Calculated properties

tetragonal CrSrF4 (No. 140), neutral point defect Sr_i, 24-atom simulation cell; TASK (remark: doubtful); calculated largest energy gap near the Fermi level: 1.398 eV
trigonal Al2BP2As (No. 156), neutral point defect V_As, 54-atom simulation cell; hybrid DFT (HSE06) (remark: doubtful); calculated largest energy gap near the Fermi level: 0.356 eV; calculated highest occupied to lowest unoccupied eigenvalue gap: 0.356 eV
monoclinic ZrHfSe3Te (No. 6), neutral point defect V_Te (next to 2 Hf and 1 Zr), 24-atom simulation cell; HSE06+D3(BJ) (remark: doubtful: the moment doesn't fit the electron count, so bands are partly filled on this k-mesh); calculated largest energy gap near the Fermi level: 0.254 eV; calculated highest occupied to lowest unoccupied eigenvalue gap: 0.000 eV; net magnetic moment of the simulation cell (spin only): 1.5 Bohr magnetons; largest local magnetic moment (spin contribution): 0.254 Bohr magnetons
MoO2Cl2 (molybdenum dioxydichloride), point defect N_O (site 2 of 2) in a sheet, dopant: N, 25%; HLE16 (remark: doubtful); calculated largest energy gap near the Fermi level: 1.272 eV; calculated highest occupied to lowest unoccupied eigenvalue gap: 0.000 eV
triclinic Ga2In2SSe3 (No. 1); HSE06+D3(BJ); calculated largest energy gap near the Fermi level: 1.445 eV; calculated highest occupied to lowest unoccupied eigenvalue gap: 1.445 eV
rock-salt gallium(III) nitride, point defect Br_N, site fraction 1/27; SCAN+rVV10; calculated largest energy gap near the Fermi level: 0.568 eV; calculated highest occupied to lowest unoccupied eigenvalue gap: 0.000 eV [observed: undoped GaN (2H, P63mc): band gap = 3.4 eV]
ScOCl, Te substituting for Cl in a sheet, 1 in 8; hybrid DFT (HSE06); calculated largest energy gap near the Fermi level: 2.014 eV; calculated highest occupied to lowest unoccupied eigenvalue gap: 1.473 eV; net magnetic moment of the simulation cell (spin only): 1 Bohr magnetons; largest local magnetic moment (spin contribution): 0.606 Bohr magnetons
tetragonal CdNa2GeSe4 (No. 82), neutral point defect V_Na (site 1 of 2), 32-atom simulation cell; SCAN+rVV10 (remark: doubtful: the moment doesn't fit the electron count, so bands are partly filled on this k-mesh); calculated largest energy gap near the Fermi level: 1.844 eV; calculated highest occupied to lowest unoccupied eigenvalue gap: 0.000 eV
monoclinic Zn6S3Se2Te (No. 8), neutral point defect Te_i, 36-atom simulation cell; hybrid DFT (HSE06); calculated largest energy gap near the Fermi level: 1.889 eV; calculated highest occupied to lowest unoccupied eigenvalue gap: 1.889 eV
monoclinic Zn3Cd2Be2S7 (No. 8), point defect Ga_Zn (site 3 of 3), site fraction 1/6; hybrid DFT (HSE06); calculated largest energy gap near the Fermi level: 2.451 eV; calculated highest occupied to lowest unoccupied eigenvalue gap: 0.000 eV
orthorhombic BaCrO4 (barium chromate(VI)) (No. 62); DSH; calculated largest energy gap near the Fermi level: 6.495 eV; calculated highest occupied to lowest unoccupied eigenvalue gap: 6.495 eV [observed: band gap = 2.63 eV]
3R-copper(I) aluminate, point defect Pb_Al, site fraction 1/13; DD-RSH-CAM (remark: doubtful); calculated largest energy gap near the Fermi level: 1.892 eV
monoclinic LaHS2 (No. 11), neutral point defect Xe_i, 32-atom simulation cell; DFT (r2SCAN); calculated largest energy gap near the Fermi level: 2.878 eV; calculated highest occupied to lowest unoccupied eigenvalue gap: 2.878 eV
Ge5Si7 (Pmm2), P substituting for Si (site 3 of 7), 1 in 28; r2SCAN+rVV10; calculated largest energy gap near the Fermi level: 0.537 eV; calculated highest occupied to lowest unoccupied eigenvalue gap: 0.000 eV
monoclinic Ga3In3PSb5 (No. 8), neutral point defect P_Sb (site 4 of 5), 36-atom simulation cell; hybrid DFT (HSE06); calculated largest energy gap near the Fermi level: 0.456 eV; calculated highest occupied to lowest unoccupied eigenvalue gap: 0.456 eV
rhombohedral TaBiBa2O6, point defect Pd_Ta, site fraction 1/4; hybrid DFT (HSE06) (remark: doubtful); calculated largest energy gap near the Fermi level: 0.472 eV [observed: TaBiBa2O6 (R-3): band gap = 3.2 eV (film, 40 nm, optical absorption)]